Computed values

When palladium copper indium germanide (Pd₄CuInGe) (P4/mmm, no. 123) is calculated with r2SCAN, the theoretical density is 10.21 g/cm³, the cohesion energy is 4.25 eV atom⁻¹ and the density of states at the Fermi level is 0.194 per eV per atom.
We ran PET-OMAD, quasi-harmonic to first order (on a structure that the potential relaxed and DFT didn't) on beta1-NiZn (P4/mmm) and found that its average Grüneisen parameter at 300 K from a machine-learning potential is 1.71.
We ran r2SCAN on LiMgSn₄ intermetallic (I4/mcm, no. 140) and found that its E_form is -0.03 eV atom⁻¹.
When orthorhombic perovskite SmScO₃ is calculated with r2SCAN, the ε_∞ is 4.47, the minimum optical phonon frequency at q = 0 is 88 cm-1, the highest optical phonon frequency for q → 0 including the nonanalytic term is 676 cm-1 and the mean polar phonon frequency is 197 cm-1.
We ran HSE06 on beta-PtO2 (Pnnm) and found that its calculated band gap E_g is 2.04 eV. Measurements on PtO2 (P-3m1) find a band gap of 1.8 eV (nanostructure, quoted from Jin et al.).
We ran PBEsol on ThBe2H2 (P-3m1) and found that its resistivity of a square wire of width 8 nm at 300 K is 36.5 μΩ-cm.
When Tl2HgSnTe4 (I-42m) is calculated with r2SCAN+rVV10, the theoretical density is 7.85 g/cm³, the formation energy ΔE_cp relative to the most competing phases is -15 meV atom⁻¹ and the cohesion energy is 2.63 eV atom⁻¹.
When bismuth tungsten oxide (BiWO₃) (Pm3̄m, no. 221) is calculated with PBEsol, the minimum plasma frequency over all directions is 5.55 eV, the largest plasma energy ħω_p along any direction is 5.55 eV, the square root of the Fermi-surface average of v_F² is 4.88 10⁵ m/s, the resistivity–MFP product is 8.5 10⁻¹⁶ Ω m², the (ρλ)_min (best transport axis) is 8.5 10⁻¹⁶ Ω m² and the ρλ along the worst axis is 8.5 10⁻¹⁶ Ω m².
We ran r2SCAN on YRuPO (P4/nmm, no. 129) (wavelength: 633, thickness: 10) and found that its metric chroma (C*) is 1, its solar absorptivity of a planar surface is 62 %, its T_vis (10 nm film) is 31 % and its hyperbolic bandwidth is 0.46 eV.
When calcium beryllium nitride (CaBe₂N₂) (P3̄m1, no. 164) is calculated with r2SCAN, the average volume per atom is 9.1 Å³ per atom. In experiments on CaBe2N2 (I4/mcm), the volume is 10.64 Å³/atom (diffraction).
When YCdTlPb intermetallic (Pmmm, no. 47) is calculated with PBEsol, quasi-harmonic to first order, the orientationally averaged linear TEC α at T = 300 K (GGA-PBEsol) is 19.3 ppm/°C, the GGA-PBEsol mean Grüneisen coefficient at 300 K is 2.03, the PBEsol thermal pressure coefficient at 300 K is 3.35 MPa/K, the axial thermal expansivity α_a at T = 300 K using the PBEsol functional is 13.3 ppm/°C, the α_b (300 K, PBEsol) is 25.6 ppm/°C and the CTE ∥ c at 300 K (PBEsol) is 19.2 ppm/°C.
We ran r2SCAN on Ti6OsSb (Pm-3) and found that its average volume per atom is 16.6 Å³ per atom.